C4H12P10S8 in P-1, no. 2, at 2 GPa by HSE06+D3(BJ) => calculated band gap Eg 0.81 eV
Ta2GaC MAX phase in P63/mmc, -1% biaxial strain in the (0001) plane by GAM => calculated band gap Eg 0.00 eV
LaAg4Al3 in R-3m, no. 166, on the lattice of LaPd4Al3 by vdW-DF-C09 => mean density of states in a window of roughly ±0.2 eV centred on EF 0.381 states/eV per atom
Cd3Be3Se2Te4 in Cm, no. 8 by PBEsol => cell volume per atom 25.7 A^3/atom
RuCo4Ni3 in Pmmm by PBEsol => net magnetization 0.95 μ_B/atom
ZrGe2 (zirconium digermanide) in P6222, no. 180 by WC => mean density of states in a window of roughly ±0.2 eV centred on EF 0.430 states/eV per atom
Sc4GeSe3 in P2/c, no. 13, -1% biaxial strain in the (001) plane by PBEsol => mean density of states in a window of roughly ±0.4 eV centred on EF 0.406 states/eV per atom, elastic strain energy 1.820 meV/atom, mean in-plane stress (negative in compression) -1.365 GPa
LaCu5 in F-43m by PBEsol => formation enthalpy -0.09 eV atom⁻¹; vs measured: LaCu5 (P6/mmm): formation enthalpy = -75.7 kJ/mol (298 K)
C4H10N2O4 in P212121, no. 19 by HSE06+D3 => calculated lowest direct band-gap energy E_dir 6.717 eV, directional harmonic mean hole mass ⟨1/mh*⟩⁻¹ 4.730 m_e; vs measured: optical gap = 5.1 eV (single crystal, UV-vis absorbance and diffuse reflectance edge)
ordered Cd0.5Hg0.5Se in Fd-3m, no. 227 by r2SCAN+SOC => calculated band gap Eg 0.00 eV
SbS in P63/mmc, no. 194 by HSE06 => calculated band gap Eg 0.00 eV
Ta2Ge in I4/mmm, no. 139 by PBEsol => cell volume per atom 16.7 A^3/atom
CePtIn2 in Cmcm, no. 63 by PBEsol => formation enthalpy -0.67 eV atom⁻¹
RbCrTeO6 in P312, no. 149 by PBEsol => single-crystal elastic constant C44 12.75 GPa, largest local spin magnetic moment μ_spin 0.983 μB, magnetocrystalline anisotropy K per atom (K > 0 for an easy axis) -0.012 meV/atom, MCA energy density (+ easy axis, − easy plane) -0.124 MJ/m³, orbital magnetic moment of the most magnetic element -0.004 μB, Poisson's ratio (Voigt–Reuss–Hill average) 0.314
LaAgSeSO8 in P3m1, no. 156, +1.2% biaxial strain in the (0001) plane by PET-MAD-S 1.6 (machine-learned potential) => cell volume per atom 16.0 A^3/atom
Sc4In3N7 in I4/mmm, no. 139, -1% biaxial strain in the (001) plane by PET-MAD-S 1.6 (machine-learned potential) => elastic strain energy 2.696 meV/atom, mean in-plane stress (negative in compression) -3.735 GPa
Mn4VFeSn2N2 in I4/mmm, no. 139, on the lattice of Mn4VFeGe2N2 by PBEsol+DMFT => largest persistent d-electron local moment in the paramagnet 1.144 μB, largest instantaneous d-shell magnetic moment 2.212 μB, quasiparticle mass enhancement factor m*/mb 2.697
BaCoS2O8 in R-3 by r2SCAN => formation enthalpy -1.97 eV atom⁻¹
beta-oxygen in R-3m, no. 166, at 0.5 GPa by r2SCAN+D3(BJ) (remark: doubtful: the pseudopotential, basis or grid may have caused an error) => calculated band gap Eg 2.06 eV
Cd2MgSbBi in Cmc21, no. 36 by MACE-MPA-0 (machine-learned potential) => Hill shear modulus 4.02 GPa, polycrystalline Young's modulus (Hill) 11.60 GPa, Poisson's ratio (Voigt–Reuss–Hill average) 0.444, vL (polycrystal) 2.345 km s⁻¹, polycrystalline transverse sound velocity 0.747 km s⁻¹, θD from the mean sound velocity 84.66 K
SrPtF6 in Fm-3m, no. 225, +4.5% biaxial strain in the (001) plane by HSE06 => cell volume per atom 22.1 A^3/atom
Zr2V2B3 in C2/m, no. 12 by PET-OMAD-S (machine-learned potential) => Hill shear modulus 84.31 GPa, polycrystalline Young's modulus (Hill) 210.6 GPa, Poisson's ratio (Voigt–Reuss–Hill average) 0.249, vL (polycrystal) 6.709 km s⁻¹, polycrystalline transverse sound velocity 3.878 km s⁻¹, θD from the mean sound velocity 539.6 K
WAu4 in I4/mmm by r2SCAN+D3(BJ)+SOC => calculated band gap Eg 0.00 eV
CoSn in C2/m, no. 12 by r2SCAN => cell volume per atom 16.1 A^3/atom